Rb4SeTe (R-3m, no. 166), (11-20) face, film thickness 5.8 Å
functional: HSE06
computed bandgap: 2.27 eV

GaPt8 (I4/mmm, no. 139), (110) face, film thickness 11.7 Å
functional: HSE06
computed bandgap: 0.00 eV

MnSbTe (P3m1, no. 156), two-dimensional crystal, number of layers: 1
functional: HISS
computed bandgap: 0.00 eV

orthorhombic palladium monosilicide, (110) face, film thickness 8.7 Å
functional: HSE06
computed bandgap: 0.00 eV
experimental value: bulk PdSi (B31, Pnma): band gap 0 eV (a metal, no gap)

Fe5Co3 (I4/mmm), (100) surface, 4.0 Å film
functional: WC
computed bandgap: 0.00 eV

Sr2RaS3 (P-3m1, no. 164), (11-20) face, film thickness 8.7 Å
functional: HSE06
computed bandgap: 2.98 eV

AuO (I41/a, no. 88), (110) face, film thickness 12.0 Å
functional: HSE06
computed bandgap: 0.00 eV

CdMg5SSe5 (P31m, no. 157)
functional: HSE06
computed bandgap: 3.36 eV

Ti5Ru6As, (001) film, about 13 Å thick (on the ordered crystal's own axes), with Mn for the outermost Ti
functional: r²SCAN
computed bandgap: 0.00 eV

MgSr2Sb2 (Cmc21, no. 36), (110) face, film thickness 9.2 Å
functional: r2SCAN+rVV10
computed bandgap: 1.04 eV

Pt3Nb2 (Immm, no. 71), (001) face, film thickness 14.2 Å
functional: HSE06
computed bandgap: 0.00 eV

Nb2Si (I4/mcm), (101) surface, 3.9 Å film
functional: HSE06
computed bandgap: 0.00 eV

delta′-niobium(III) nitride
functional: HSE12s
computed bandgap: 0.00 eV
experimental value: NbN (δ, cubic, Fm-3m): band gap 0 eV (a metal, no gap)

Au2SeCl2 (P-1)
functional: HSE06
computed bandgap: 0.49 eV

CdSnO3 (cadmium metastannate) (R3c, no. 161), (11-20) face, film thickness 8.3 Å
functional: HSE06
computed bandgap: 2.22 eV
experimental value: bulk CdSnO3 (Pnma): band gap 3.0 eV (powder)

Cd2SrBaCs4As4 (I-42m, no. 121)
functional: GW (G₀W₀@HSE06)
computed bandgap: 1.30 eV